Simulation summary

FeCoSi$_{4}$ [R$\bar{3}$m], (11$\bar{2}$0) surface plane, thickness t = 5.7 Å | r2SCAN (remark: doubtful) | work function φ 4.9 eV
TiPtSi [Pnma], (001) surface plane, thickness t = 11.1 Å | PBE | work function φ 4.2 eV
SrCu$_{2}$As$_{2}$ [I4/mmm], (101) surface plane, thickness t = 3.9 Å | r2SCAN (remark: doubtful: the smearing may have much effect on the result) | work function φ 4.8 eV
fluorite-type cobalt disilicide, (111) surface plane, thickness t = 12.4 Å | rVV10 | work function φ 5.1 eV [expt.: CoSi2 (Fm-3m): work function = 4.77 eV (photoemission in ultrahigh vacuum)]
D022 titanium trialuminide [I4/mmm], (100) surface plane, thickness t = 5.7 Å | PBE | work function φ 4.4 eV
Cu2Al3 [I4/mmm], (101) surface, 10.9 Å film | LDA | work function φ 4.5 eV
Ta2VC3 [Immm], (001) surface, 14.0 Å film | PBE | work function φ 3.9 eV
face-centered cubic cobalt metal, (111) surface plane, thickness t = 6.1 Å | optB88-vdW | work function φ 5.0 eV [expt.: Co (fcc, Fm-3m): work function = 5 eV]
VSiC$_{2}$ [P3m1], (11$\bar{2}$0) surface plane, thickness t = 6.3 Å | PBE | work function φ 4.4 eV
LuNi$_{2}$B$_{2}$C (lutetium nickel borocarbide) [I4/mmm], (100) surface plane, thickness t = 5.1 Å | PBE | work function φ 4.1 eV
NiAl$_{2}$ [P2$_{1}$/m], (010) surface plane, thickness t = 5.6 Å | optB88-vdW | work function φ 4.1 eV
PtNiGe$_{2}$ [P2$_{1}$/c], (010) surface plane, thickness t = 11.9 Å | PBEsol | work function φ 4.7 eV